Computed values

With GAM, we obtain for the (11-20) surface of RuNi2Cu (space group R3m) (5.1 Å film) a near-Fermi-level density of states (DOS, window half-width ≈ 0.2 eV) of 1.538 states/eV per atom, a spin polarisation of the electronic states near the Fermi level of -47.05 % and a largest local spin magnetic moment μ$_{spin}$ of 1.562 μ_B.
Calculations on La$_{2}$ZnTiO$_{6}$ (space group P2$_{1}$/c, No. 14) with HSE06 yield a theoretical largest E$_{g}$ near the Fermi energy of 4.747 eV and a theoretical highest occupied to lowest unoccupied eigenvalue gap of 4.747 eV. Experimentally, it has a band gap of 3.9 eV (powder, diffuse reflectance).
Calculations on Bi substituting for Si (site 4 of 4) in CoPd3Si4 (space group Pm) (1 in 16) with r2SCAN yield a near-Fermi-level density of states (DOS, window half-width ≈ 0.4 eV) of 0.276 states/eV per atom.
Calculations on a neutral vacancy on the platinum sublattice (V$_{Pt}$) (next to 10 Pt and 2 W) in WPt$_{5}$ (space group R32, No. 155) (24-atom host supercell) with r2SCAN yield an average nearest-neighbor outward relaxation at the defect site of -0.054 angstrom and a max. displacement of host atoms of 0.107 angstrom.
With HSEsol, we obtain for a (001) slab of AgNO$_{3}$ (space group P2$_{1}$2$_{1}$2, No. 18) (t$_{film}$ = 15.3 Å) a theoretical smallest valence-to-conduction band gap at the same k-point of 3.958 eV.
Calculations on a (001) slab of ordered SrSe$_{0.8}$Te$_{0.2}$ (space group I4/m, No. 87) (t$_{film}$ = 6.3 Å) with r2SCAN yield an EA of 1.95 eV.
Calculations on neutral interstitial hydrogen (H$_{i}$) in Cd$_{3}$Zn$_{3}$S$_{2}$Se$_{4}$ (space group Pm, No. 6) (24-atom supercell, referenced to the pure elements) with PBEsol yield a defect formation enthalpy ΔH$_{f}$ of 1.93 eV.
Calculations on a (0001) slab of TiCu$_{3}$ (space group P6$_{3}$/mmc, No. 194) (t$_{film}$ = 8.3 Å) with r2SCAN yield a near-Fermi-level density of states (DOS, window half-width ≈ 0.2 eV) of 1.091 states/eV per atom.
With rVV10, we obtain for a (110) slab of AuAgCu$_{2}$ (space group Pmmm, No. 47) (t$_{film}$ = 8.8 Å) (remark: doubtful: it includes the strain energy of another functional's geometry) a surface energy σ of 1.11 J m-2.
With r2SCAN, we obtain for a neutral vacancy on the titanium sublattice (V$_{Ti}$) (7-fold site) in Ti$_{4}$CuSi$_{4}$ (space group C2/m, No. 12) (27-atom host supercell) a near-Fermi-level density of states (DOS, window half-width ≈ 0.4 eV) of 0.511 states/eV per atom.
Calculations on Sn$_{4}$GeS$_{4}$Se$_{6}$ (space group Cm, No. 8) with LDA yield a theoretical smallest valence-to-conduction band gap at the same k-point of 0.336 eV.
With optB88-vdW, we obtain for a (10$\bar{1}$0) slab of HfNiGa (space group P$\bar{6}$2m, No. 189) (t$_{film}$ = 5.9 Å) (remark: doubtful: it includes the strain energy of another functional's geometry) a surface energy σ of 2.32 J m-2.
Calculations on Ge$_{2}$ZrF$_{8}$ (space group C2/m, No. 12) with HISS yield a theoretical smallest valence-to-conduction band gap at the same k-point of 6.441 eV.
With HSEsol, we obtain for a (0001) slab of Au$_{2}$CuZn$_{4}$ (space group R$\bar{3}$m, No. 166) (t$_{film}$ = 13.6 Å) (remark: doubtful: it includes the strain energy of another functional's geometry) a surface energy σ of 0.93 J m-2.
With r2SCAN, we obtain for CoAg$_{3}$Cu$_{2}$ (space group C2/m, No. 12) (remark: without LO-TO splitting) a top zone-centre optical mode of 229 1/cm.
Calculations on a (10$\bar{1}$0) slab of YbCdSn (space group P$\bar{6}$2m, No. 189) (t$_{film}$ = 19.4 Å) with SevenNet-0 (machine-learned potential) yield a surface energy σ of 0.81 J m-2.
Calculations on Mg$_{2}$Pd$_{9}$Au (space group P4/mmm, No. 123) with LDA yield a near-Fermi-level density of states (DOS, window half-width ≈ 0.4 eV) of 0.874 states/eV per atom.
With optB88-vdW, we obtain for a (010) slab of Ti$_{2}$CrCN$_{2}$ (space group Immm, No. 71) (t$_{film}$ = 8.3 Å) (remark: doubtful: it includes the strain energy of another functional's geometry) a surface energy σ of 1.69 J m-2.
Calculations on the (010) surface of HgZn3Te4 (space group Cm) (6.5 Å film) with PBEsol yield an EA of 3.74 eV.
With PET-OMat-S+D3(BJ) (machine-learned potential), we obtain for a neutral vacancy on the tellurium sublattice (V$_{Te}$) in ordered ZrSe$_{1.5}$Te$_{0.5}$ (space group C2/m, No. 12) (36-atom supercell, referenced to the pure elements) a defect formation enthalpy ΔH$_{f}$ of 2.11 eV.
With r2SCAN, we obtain for a (10$\bar{1}$1) slab of FeNi$_{6}$ (space group R$\bar{3}$, No. 148) (t$_{film}$ = 4.1 Å) a near-Fermi-level density of states (DOS, window half-width ≈ 0.2 eV) of 0.771 states/eV per atom and a largest local spin magnetic moment μ$_{spin}$ of 3.147 μ_B.
Calculations on Ba$_{4}$MgAgSn$_{4}$ (space group Cm, No. 8) with r2SCAN yield an E$_{f}$ of -0.68 eV atom⁻¹.
With HSE06, we obtain for the (100) surface of K4H3F (space group I4/mmm) (11.0 Å film) a vertical distance between the film's topmost and bottommost nuclei of 8.463 angstrom and a closest atom–atom distance of 2.678 angstrom.
Calculations on Au$_{3}$AgCu$_{2}$ (space group P4/mmm, No. 123) with HSE06 (remark: doubtful: it includes the strain energy of another functional's geometry) yield an E$_{f}$ of -0.08 eV atom⁻¹.